DFT-PBE predicts that Pb5Hf4ZrO15 (space group Cmm2) (-1% biaxial strain in the (001) plane) has a unit-cell edge length a of 5.825 Å, a lattice parameter b of 29.12 Å, a c of 4.293 Å, a theoretical density of 9.491 g/cm3, a nearest-neighbor distance averaged over all atoms of 2.144 Å and a shortest Zr–neighbor distance in the first coordination shell of 1.979 Å.
In the lab, Fe2NiSi (inverse Heusler, Hg2CuTi type, F-43m) at ambient pressure shows a = 5.671 Å (XRD refinement). DFT-PBEsol gives inverse Heusler Fe2NiSi (at 10 GPa) a unit-cell edge length a of 5.488 Å, a theoretical density of 7.977 g/cm3, a nearest-neighbor distance averaged over all atoms of 2.376 Å, a shortest Fe–neighbor distance in the first coordination shell of 2.376 Å, a longest Fe bond length in the first coordination shell of 2.376 Å and a (V − V0)/V0 of -4.087 %.
Measurements on CsO8P2Sb (P-3) find a = 4.825, c = 9.226 Å (293 K, diffraction). DFT-PBEsol predicts that CsO8P2Sb (space group P-3) has a unit-cell edge length a of 4.853 Å, a c of 9.208 Å, a theoretical density of 3.931 g/cm3, a nearest-neighbor distance averaged over all atoms of 1.706 Å, a shortest Cs–neighbor distance in the first coordination shell of 3.116 Å and a longest Cs bond length in the first coordination shell of 3.116 Å.
In experiments on CoSe (P63/mmc) at ambient pressure, the density is 7.65 g/cm³ (288 to 298 K). In experiments on CoSe (freboldite, P63/mmc) at ambient pressure, a = 3.61, c = 5.28 Å. DFT-PBEsol predicts that CoSe (space group P63/mmc) (at 4 GPa) has a unit-cell edge length a of 3.522 Å, a c of 5.065 Å, a theoretical density of 8.418 g/cm3, a nearest-neighbor distance averaged over all atoms of 2.395 Å, a shortest Se–neighbor distance in the first coordination shell of 2.395 Å and a longest Se bond length in the first coordination shell of 2.395 Å.